DFT results

MACE-MPA-0+D3(BJ) (machine-learned potential) run on NaBaZrBiO6 [P4/nmm, no. 129] finished: maximum phonon frequency at Γ (simulation cell) = 774.9 cm⁻¹, ΔE relative to the F-43m configuration = -9.520 meV/atom
PBEsol run on CoNiCu [Cm, no. 8], -3% uniaxial deformation along [010], cell otherwise fixed finished: average nearest-neighbour interatomic distance = 2.383 Å, smallest first-neighbour distance of cobalt = 2.379 Å, longest Co–X distance (X = first-shell neighbor) = 2.510 Å
LDA run on WMoGeSi3 [Amm2, no. 38] finished: theoretical energy band gap = 0.00 eV
PBE run on Cu2InAlO4 [C2/m, no. 12] (remark: doubtful) finished: directionally averaged hole effective mass (harmonic mean) = 3.019 m_0
PBEsol run on GeTeO4 [Cmmm, no. 65] finished: frequency of the lowest Γ-point optical mode (negative values denote imaginary frequencies) = 69.99 cm⁻¹, mean electronic dielectric constant ε∞ = 7.719
PBE run on Sn3Si2Ge5 [R3m, no. 160] finished: E_f = 0.09 eV atom⁻¹
PBE run on NaSb2NbO6 [P4mm] finished: volumetric mass density = 5.050 g cm⁻³, average nearest-neighbour interatomic distance = 2.065 Å, lattice parameter along the a axis = 3.868 Å, average distance from the Sb site to its first coordination shell = 2.260 Å
revPBE run on α-quartz silica [P3_221, no. 154], under biaxial strain of -3% in the (0001) plane finished: theoretical energy band gap = 5.89 eV [observed: unstrained SiO2 (quartz, P3121): band gap = 9.0 eV (approximate)]
HSE06 run on titanium dioxide (TiO2) [P3_121, no. 152] finished: theoretical direct band gap = 5.149 eV [observed: TiO2 (anatase, I41/amd): smallest direct gap = 3.98 eV (experiment quoted from earlier work)]
r2SCAN run on ZrVC2 [C2/m, no. 12], uniaxial strain ε = +1.6% along [100] finished: volume = 11.1 Å³/atom
rigid-ion Morse (force field) run on Ba3ZrTi2O9 [Cmmm, no. 65], uniaxial strain ε = -0.8% along [100] finished: volume = 13.4 Å³/atom
r2SCAN run on NbTi3O8 [C222, no. 21] finished: magnetic moment = 0.06 μB per atom
PBE run on Li3SbNi2O6 [C2/c, no. 15], under biaxial strain of +1.5% in the (100) plane finished: longest Li–X distance (X = first-shell neighbor) = 2.281 Å, ε⊥ (normal to the (100) plane) = -0.828 %
GLLB-SC run on Sr2TiSnO6 [I4/m, no. 87], uniaxial strain ε = +1% along [110] finished: theoretical direct band gap = 4.954 eV
PET-OMat-S+D3(BJ) (machine-learned potential) run on Mg2PBr [R3m, no. 160] finished: volume = 26.4 Å³/atom
PBE run on rhenium ditelluride (ReTe2), two-dimensional structure finished: work function Φ = 3.86 eV
Stillinger-Weber (force field) run on wurtzite cadmium sulphide, sheared by +2.25% between the [11-20] and [0001] axes finished: E(ε) − E(0) = 1.540 meV/atom, shear stress = 0.903 GPa
PBE run on LaScIr4 [F-43m, no. 216] finished: density of states N(E) averaged over approximately EF ± 0.2 eV = 0.597 states/eV per atom
PBEsol run on FeRu [Pm-3m, no. 221] (remark: not the ground state; doubtful) finished: bulk elastic modulus = 255 GPa
PBE run on dinickel silicide (Ni2Si) [I4/mmm, no. 139] finished: E_f = -0.37 eV atom⁻¹ [observed: Ni2Si (anti-PbCl2 type, low-temperature form, Pnma): formation enthalpy = -132 kJ/mol (298 K)]
r2SCAN run on Sr2PbGeO6 [Fm-3m, no. 225] finished: volumetric mass density = 7.061 g cm⁻³, average nearest-neighbour interatomic distance = 2.105 Å, lattice parameter along the a axis = 8.033 Å, average distance from the Ge site to its 6 nearest neighbors = 1.891 Å
PBEsol run on zinc-blende indium arsenide, uniaxial strain ε = -2% along [001] finished: volume = 28.0 Å³/atom [observed: unstrained InAs (F-43m): volume = 27.79 Å³/atom (diffraction)]
rSCAN run on Pt3TeSe5 [P31m] finished: density of states N(E) averaged over approximately EF ± 0.2 eV = 0.241 states/eV per atom
MACE-MPA-0+D3(BJ) (machine-learned potential) run on La2TiBiO6 [R3, no. 146] finished: isotropic shear modulus μ (Hill approximation) = 28.33 GPa, modulus of elasticity (Hill average) = 76.79 GPa, elastic stiffness c11 = 173.2 GPa, elastic stiffness c12 = 122.7 GPa, elastic stiffness c13 = 69.44 GPa, elastic stiffness c33 = 72.44 GPa